DFT results

CoO₃Ti (R-3, no. 148) | r2SCAN+U | mean atomic volume: 10 Å³ per atom [experiment: volume 10.31 Å³/atom (diffraction)]
AlCu₆Sn (Pmm2, no. 25) | DFT-r2SCAN | mean atomic volume: 13 Å³ per atom
NaBa3US6 (R-3c) | r2SCAN+rVV10 | mean atomic volume: 28 Å³ per atom
Br₈P₂Pt (C2/m, no. 12) | r2SCAN+rVV10 | mean atomic volume: 32 Å³ per atom
K₄O₁₂Pu₃Sr (R-3, no. 148) | r2SCAN+U | mean atomic volume: 16 Å³ per atom
Cd₂O₈RuU (Cmmm, no. 65) | DFT-r2SCAN | mean atomic volume: 13 Å³ per atom
AuSn5Se4 (I4/mmm) | r2SCAN+rVV10 | mean atomic volume: 26 Å³ per atom
ScCoAl4 (Pmma) | DFT-r2SCAN | mean atomic volume: 16 Å³ per atom
Ag₅F₁₂Zn₂ (C2/m, no. 12) | DFT-r2SCAN | mean atomic volume: 14 Å³ per atom
BaCaNi₂Si₂ (P4mm, no. 99) | r2SCAN+rVV10 | mean atomic volume: 23 Å³ per atom
In₃La₂MgZn₄ (P-4m2, no. 115) | DFT-r2SCAN | mean atomic volume: 23 Å³ per atom
Ir₂PdSc₃Sn₃ (P-62m, no. 189) | DFT-r2SCAN | mean atomic volume: 19 Å³ per atom
CaMn2PuO6 (R3) | r2SCAN+U | mean atomic volume: 11 Å³ per atom
CsHMoO₉P₂ (P2₁/c, no. 14) | DFT-r2SCAN | mean atomic volume: 16 Å³ per atom [experiment: volume 15.16 Å³/atom (diffraction)]
CrF₆Li₂Mg (P1, no. 1) | r2SCAN+U | mean atomic volume: 11 Å³ per atom
RhSi4 (P3121) | DFT-r2SCAN | mean atomic volume: 15 Å³ per atom
Y2ZrP3 (I4/mmm) | DFT-r2SCAN | mean atomic volume: 21 Å³ per atom
C₃₉H₃₁NO₄S (P1, no. 1) | r2SCAN+rVV10 | mean atomic volume: 10 Å³ per atom
BaSrSiSe4 (P21/m) | r2SCAN+rVV10 | mean atomic volume: 29 Å³ per atom
CoNi₁₄Ru (Amm2, no. 38) | DFT-r2SCAN | mean atomic volume: 11 Å³ per atom
MgAl2 (I41/amd) | DFT-r2SCAN | mean atomic volume: 18 Å³ per atom
LaO₆Ra₂Ta (C2/m, no. 12) | DFT-r2SCAN | mean atomic volume: 17 Å³ per atom
P₅Pd₁₂ (I4/m, no. 87) | DFT-r2SCAN | mean atomic volume: 15 Å³ per atom
AgAs₃O₈ (C2/m, no. 12) | DFT-r2SCAN | mean atomic volume: 13 Å³ per atom